Simulation summary

[HSE] triclinic Rb2Te3O7 [P-1]: computed band gap = 4.4 eV
[r²SCAN] orthorhombic copper cadmium vanadium oxide (CuCdVO4) [Cmcm]: computed band gap = 1.2 eV
[HSE] tetragonal spinel lithium zinc niobate [P4_322]: computed band gap = 4.6 eV
[HSE] monoclinic MgGaGeN3 [Cc]: computed band gap = 3.8 eV
[HSE06 with spin-orbit coupling] rhombohedral Ba2Sr(AsO4)2 [R-3m]: computed band gap = 6.2 eV
[HSE] orthorhombic lanthanum tantalum nitride (LaTaN3) [Imma]: computed band gap = 0.0 eV
[r2SCANh] sinoite (disilicon dinitride oxide): computed band gap = 6.4 eV
[HSE] orthorhombic potassium gold phosphide (K2AuP) [Cmcm]: computed band gap = 1.5 eV
[an optimally tuned hybrid with spin-orbit coupling] monoclinic rubidium tin telluride (Rb2Sn2Te3) [P2_1/c]: computed band gap = 1.8 eV
[HSE] triclinic NbSi23O48 [P1]: computed band gap = 2.8 eV
[HSE] trigonal Rb3Bi2I6Br3 [P-3m1]: computed band gap = 2.5 eV
[HSE06+D3] Ag2Al2Se3S [C2]: computed band gap = 2.6 eV
[DD-r2SCANH with spin-orbit coupling] rhombohedral zinc hafnium fluoride (ZnHfF6) [R-3]: computed band gap = 12.2 eV
[r2SCAN+rVV10] tetragonal La5AsSe4 [I4/mmm]: computed band gap = 0.0 eV
[r²SCAN] monoclinic CaAlF5 (calcium pentafluoroaluminate) [P2_1/c]: computed band gap = 8.2 eV
[HSE] trigonal rubidium manganese gallium fluoride (RbMnGaF6) [P312]: computed band gap = 5.0 eV
[HSE] AgHg2GaS4 [I-42m]: computed band gap = 1.2 eV
[r²SCAN] cubic Sc2OsIr intermetallic [Fm-3m]: computed band gap = 0.0 eV
[HSE] orthorhombic chromium indium phosphide (CrIn31P32) [Cmm2]: computed band gap = 0.8 eV
[HSE] monoclinic PbGeS2 [P2_1/m]: computed band gap = 1.5 eV
[HSE06+D3] triclinic PbPd8Se15O40 [P1], spin polarization neglected: computed band gap = 1.7 eV
[DD-r2SCANH with spin-orbit coupling] tetragonal GeS2 [I-42d]: computed band gap = 4.0 eV [measured: GeS2 (amorphous): optical gap 3.07 eV (298 K, Tauc gap)]
[HSE] Sc3RhO6 [R-3]: computed band gap = 3.9 eV
[HSE] monoclinic B2C18O4F12 [P2_1/c]: computed band gap = 1.9 eV
[HSE] tetragonal Sr2AlSbO6 [I4/m]: computed band gap = 4.2 eV
[HSE] tetragonal BeCdGe2As4 [I-42m]: computed band gap = 0.2 eV
[DD-RSH-CAM with spin-orbit coupling] monoclinic barium lanthanum indium oxide (Ba6La2In4O15) [Cc]: computed band gap = 5.2 eV
[r2SCANh] BaNb2O6 [Pmc21]: computed band gap = 3.5 eV [measured: BaNb2O6 (C2221): band gap 3.77 eV (powder, diffuse reflectance)]
[HSE] rhombohedral strontium molybdenum oxide (Sr3MoO6) [R-3]: computed band gap = 3.9 eV
[HSE] PtSc7Mo12O48 [P1]: computed band gap = 2.4 eV
[HSE] monoclinic cesium potassium zinc oxide (Cs2K4Zn2O5) [C2/m]: computed band gap = 3.1 eV
[GW (G₀W₀@r2SCAN)] DyHI2 [P63/mmc], start: r²SCAN (remark: 4f levels left out): computed band gap = 4.4 eV